Calculated properties

Hf₂Se₅SnTe (space group Cm), nanosheet, 1 monolayer / rVV10 / density of states within about 0.2 eV of the Fermi energy 0.261 states/eV per atom
(101) Mo₅NbW₄ surface (space group P4/mmm), 9.3 Å thin film / r²SCAN / density of states within about 0.2 eV of the Fermi energy 0.786 states/eV per atom
(110) Au₂MgSc surface (space group Fm3̄m), 9.3 Å thin film / PBEsol / density of states within about 0.2 eV of the Fermi energy 0.604 states/eV per atom
AlCu₂Ni (space group I4̄m2) / MS-PBEl / density of states within about 0.2 eV of the Fermi energy 0.424 states/eV per atom / average Fermi velocity 6.600 10⁵ m/s
(101̄0) AlCu₅ surface (space group P6̄2m), 3.8 Å thin film / HSE06 / density of states within about 0.2 eV of the Fermi energy 0.262 states/eV per atom
(110) AgY₄Zn surface (space group P4/mmm), 10.0 Å thin film / r²SCAN / density of states within about 0.2 eV of the Fermi energy 1.219 states/eV per atom
O₂Pr₂Te (space group I4/mmm) / PBEsol+SOC / density of states within about 0.2 eV of the Fermi energy 2.869 states/eV per atom / largest on-site spin moment 1.839 Bohr magnetons / magnitude of the largest atomic orbital magnetic moment 1.675 Bohr magnetons
AuBaGe, (112̄0) slab, roughly 9 angstroms thick, using the ordered phase's crystallographic axes, outermost barium atoms replaced by strontium / r²SCAN / density of states within about 0.2 eV of the Fermi energy 0.905 states/eV per atom
Au2Ag (space group Cmcm) / r²SCAN / density of states within about 0.2 eV of the Fermi energy 0.271 states/eV per atom
(001) B₁₂U surface (space group Fm3̄m), 7.4 Å thin film / HISS / density of states within about 0.2 eV of the Fermi energy 0.384 states/eV per atom
FePbO3 (space group R-3) / rev-vdW-DF2 / density of states within about 0.2 eV of the Fermi energy 0.628 states/eV per atom / spin polarization P close to the Fermi level -100 % / largest on-site spin moment 1.626 Bohr magnetons [measured: FePbO3 (charge-ordered orthorhombic perovskite superstructure, Cmcm): ordered moment = 3.8 μB (for Fe, 2 K, neutron powder diffraction)]
Ta₈Zn, (110) slab, roughly 14 Å in thickness, outermost Ta sites occupied by Ti / HISS / density of states within about 0.2 eV of the Fermi energy 0.509 states/eV per atom / spin polarization P close to the Fermi level 15.17 % / largest on-site spin moment 1.554 Bohr magnetons
SrPd2Sb2 (space group P4/nmm) / HSEsol / density of states within about 0.2 eV of the Fermi energy 0.364 states/eV per atom
Mo4InGeC2 (space group P-6m2) / PBEsol / density of states within about 0.2 eV of the Fermi energy 0.518 states/eV per atom / isotropic shear modulus μ (Hill approximation) 95.55 GPa / E_Hill 248.7 GPa / elastic constant C11 318.0 GPa / elastic constant C12 126.2 GPa / elastic constant C13 165.4 GPa
(100) CuInY₄ surface (space group P2₁/m), 10.4 Å thin film / r²SCAN / density of states within about 0.2 eV of the Fermi energy 1.129 states/eV per atom
CuO₄Ru, (010) slab, film thickness ca. 9 Å, Miller indices {100} in the underlying tetragonal lattice, N substitution at the outermost O positions / PBEsol / density of states within about 0.2 eV of the Fermi energy 0.335 states/eV per atom